DFT results

* beta-NbPd3, axes c < a < b: r2SCAN meta-GGA length of lattice vector a 5.512 Å, lattice constant b 13.667 Å, lattice constant c 4.869 Å; vs measured: a = 5.486, b = 13.602, c = 4.845 Å (diffraction, on the paper's own axes)
* zinc-blende-type AlN alloyed with Cr at a cation fraction of 41.7%, stress-free, one quasi-random Al28Cr20N48 cell: r2SCAN+rVV10 (remark: not checked against measurements; an electronic state is unsure) unit-cell dimension a 4.410 Å
* layered hexagonal AlN co-doped with 25 cat% Mg and 25 cat% Zr, held flat, stress-free, one quasi-random Al24Mg12Zr12N48 cell: DFT (PBEsol) (remark: not checked against measurements) unit-cell dimension a 3.496 Å, c 4.344 Å
* anatase-type GeO2, stress-free, space group I41/amd, the ideal anatase cell's axes a ≤ b: DFT-LDA (remark: this method missed its lab check) length of lattice vector a 3.686 Å, lattice constant b 3.686 Å, lattice constant c 9.035 Å, V/f.u. 30.69 Å³
* zinc blende GaN with Zn on 12.5% of the cation sites and Zr on 12.5% of the cation sites, stress-free, one quasi-random Ga36Zn6Zr6N48 cell: DFT-LDA (remark: not checked against measurements) unit-cell dimension a 4.524 Å
* SrTiO3 (perovskite), (111) film at -0.5% biaxial strain, space group P1, pseudocubic axes a ≤ b ≤ c: DFT (PBEsol) (remark: not checked against measurements; its symmetry isn't settled) length of lattice vector a 3.879 Å, lattice constant b 3.881 Å, lattice constant c 3.891 Å, V/f.u. 58.58 Å³, avg. ∠M–X–M (X = anion linking MX₆ octahedra) 170.8 °, max. cell-angle deviation from 90° 0.4 °
* zinc blende AlN with Zn on 8.33% of the cation sites and Ta on 4.17% of the cation sites, stress-free, one quasi-random Al42Zn4Ta2N48 cell: DFT-LDA (remark: not checked against measurements) unit-cell dimension a 4.378 Å
* perovskite (BaTiO3)_8 containing 2 substitutional Sn at Ti positions, one quasi-random cell, stress-free, space group Cm, pseudocubic axes a ≤ b ≤ c: DFT (PBEsol) (remark: not checked against measurements) length of lattice vector a 4.008 Å, lattice constant b 4.008 Å, lattice constant c 4.067 Å, V/f.u. 65.35 Å³, avg. ∠M–X–M (X = anion linking MX₆ octahedra) 173.7 °, max. cell-angle deviation from 90° 0.1 °